1. intermetallic BaMgAu₂Sn (I-4m2, No. 119): SevenNet-0 (machine-learned potential) average volume per atom 26 Å3/atom
2. Sn3S3Se2Te (R3): SCAN+rVV10 average volume per atom 26 Å3/atom
3. InGaAl2P2Sb2 (P2), -1.2% biaxial strain in the (001) plane: HSE average volume per atom 25 Å3/atom
4. intermetallic TaIr₃ (P6₃/mmc, No. 194): r²SCAN average volume per atom 15 Å3/atom [lab value: TaIr3 (Pm-3m): volume = 14.70 Å³/atom (diffraction)]
5. intermetallic Mg₆CuAl (Amm2, No. 38): r2SCAN+rVV10 average volume per atom 19 Å3/atom
6. GaAlP₂ (gallium aluminum phosphide) (P3m1, No. 156), +2% strain applied along the [11-20] axis: GFN1-xTB (tight binding) average volume per atom 22 Å3/atom
7. As₄Se₃Te₃ (Cm, No. 8), under biaxial strain of -1% in the (100) plane: PET-OMAD-S+D3(BJ) (machine-learned potential) average volume per atom 23 Å3/atom
8. AuOCl (P-1, No. 2): HSE06+D3(BJ) average volume per atom 18 Å3/atom [lab value: AuOCl (R-3): volume = 18.98 Å³/atom (diffraction)]